Computed values

Within DFT-PBE, L10 IrMn (-1.2% equibiaxial strain in (110)) is found to have a V/N of 13.1 Å^3/atom. Experimentally, unstrained IrMn (P4/mmm) has a volume of 13.53 Å³/atom (diffraction).

alpha-BiFeO3 (-3% equibiaxial strain in (10-10)) was studied in MS2 (remark: not the ground state; doubtful: so small a gap may close between the k-points), where its calculated E_g equals 0.08 eV.

rhombohedral Bi was studied in DFT-r2SCAN, where its max. Γ phonon freq. (computed cell) equals 113.7 cm⁻¹.

Mn2SeTe (P2/m) (+3% axial strain in the [001] direction) was studied in PBEsol+U, where its net magnetic moment μ equals 0.00 μB per atom.